Simulation summary

Formula & Symmetry & Case & experiment & Theory & Remark & Result \\
\hline
Ge3S5Se & Cm & +3% biaxial strain in the (001) plane & - & DSH & - & calculated smallest direct gap 1.335 eV \\
AlRhTiMg & F$\bar{4}$3m & - & - & r²SCAN & - & volume 15.1 Å³/atom \\
CoSi2 & I4/mcm & - & - & PBEsol+DMFT & - & largest lasting moment of a d shell in the paramagnet 0.044 μB; largest instantaneous moment of a d shell 1.321 μB; mass enhancement of the quasiparticles 1.154 \\
ordered Ba$_{0.5}$Sr$_{0.5}$TeO$_3$ & R$\bar{3}$ & - & - & GGA-PBEsol & without LO-TO splitting & highest zone-center phonon frequency 698 cm-1 \\
Zn$_2$Rb$_2$OSe$_2$ & C2/m & -2% uniaxial strain along [100] & - & HSE & - & calculated smallest direct gap 3.118 eV \\
ZrGaTl2 & I4/mmm & - & - & GGA-PBEsol & - & volume 21.3 Å³/atom \\
ordered Sn$_{0.4}$Ge$_{0.6}$Se$_{0.2}$Te$_{0.8}$ & R3m & -2.4% biaxial strain in the (11-20) plane & - & rev-vdW-DF2 & - & volume 28.7 Å³/atom \\
VHf$_2$Si$_2$Ge & Cmmm & - & - & GGA-PBEsol & - & volume 15.9 Å³/atom \\
Ni3Sn & P63/mmc & +1.6% biaxial strain in the (10-10) plane, other dimensions held & - & SevenNet-l3i5 (machine-learned potential) & - & energy relative to the unstrained cell 6.870 meV/atom; mean in-plane stress, positive in tension 5.095 GPa \\
IrTiSi & Pnma & - & - & PET-OMAD-S (machine-learned potential) & without LO-TO splitting & highest zone-center phonon frequency 442 cm-1 \\
Ni$_6$Rh$_3$Sc$_2$Y & C2/m & - & - & PET-OMat-S (machine-learned potential) & - & bulk modulus 142 GPa \\
In3P2As & Pmn21 & - & - & r²SCAN & - & hole mass (harmonic mean over directions) 0.128 m_e \\
InTlCuAgSe$_4$ & I$\bar{4}$ & - & - & BEEF-vdW & - & lowest optical phonon at the zone centre (negative if imaginary) 34.70 cm⁻¹ \\
Cs2Li3I5 & C2/m & - & - & r²SCAN & without LO-TO splitting & highest zone-center phonon frequency 301 cm-1 \\
CrB-type CaSi & Cmcm & -1% uniaxial strain along [100] & unstrained CaSi (Cmcm): volume = 24.22 Å³/atom (diffraction) & TPSS & - & volume 23.6 Å³/atom \\
Bi$_2$S$_2$Se & Immm & - & - & GGA-PBEsol & doubtful & mean electron effective mass 0.16 m_e \\
In$_5$AlAs$_3$Bi$_3$ & P3m1 & - & - & GGA-PBEsol & - & volume 31.9 Å³/atom \\
In$_5$Cd & P4/mmm & - & - & HSE & - & density of states within about 0.2 eV of the Fermi level 0.411 states/eV per atom \\
NiSnP & F-43m & - & - & PBEsol+DMFT & - & largest lasting moment of a d shell in the paramagnet 0.054 μB; largest instantaneous moment of a d shell 0.964 μB; mass enhancement of the quasiparticles 1.114 \\
Sc2TeSe3 & P-4m2 & - & - & LDA & - & density of states within about 0.2 eV of the Fermi level 0.224 states/eV per atom \\
CuMo$_2$Ti$_2$ & I4/mmm & - & - & rSCAN & doubtful: it includes the strain energy of another functional's geometry & formation energy -0.12 eV/atom \\
LiYSe2 & R3m & - & - & SCAN0 & - & calculated smallest direct gap 4.293 eV \\
GaNaO$_2$ & R$\bar{3}$m & +1% biaxial strain in the (0001) plane & unstrained GaNaO2 (Pna21): volume = 13.12 Å³/atom (diffraction) & GGA-PBEsol & - & volume 10.5 Å³/atom \\
Mg$_3$RbKGeP$_4$ & P2 & -1.2% uniaxial strain along [001] & - & optB88-vdW & - & calculated band gap 0.87 eV \\
cubic perovskite ZrBaO$_3$ & - & -1% uniaxial strain along [001] & - & r²SCAN & - & energy relative to the unstrained cell 1.357 meV/atom; uniaxial stress, positive in tension -2.968 GPa \\
CrV$_5$ & Cmmm & - & - & r²SCAN & - & calculated band gap 0.00 eV \\
TaPb$_2$ScO$_6$ & Amm2 & - & - & GGA-PBEsol & - & formation energy -2.41 eV/atom \\
Ga$_3$Co$_4$Mn & R$\bar{3}$m & - & - & SevenNet-0 (machine-learned potential) & - & lowest optical phonon at the zone centre (negative if imaginary) 105.9 cm⁻¹ \\
V2TaC2 & C2/c & - & - & r2SCAN+SOC & - & density of states within about 0.2 eV of the Fermi level 0.508 states/eV per atom \\
TaHfB$_4$ & P6/mmm & on the lattice of HfZrB4 & - & WC & - & density of states within about 0.2 eV of the Fermi level 0.244 states/eV per atom \\
In3TeIS & P3m1 & - & - & SevenNet-l3i5 (machine-learned potential) & - & lowest optical phonon at the zone centre (negative if imaginary) 33.43 cm⁻¹ \\
xenotime YPO$_4$ & - & - & - & r²SCAN & - & elastic constant C44 78.28 GPa; Poisson's ratio (Hill average) 0.306; longitudinal speed of sound in a polycrystal 7.501 km/s; transverse speed of sound in a polycrystal 3.967 km/s; elastic Debye temperature 577.7 K \\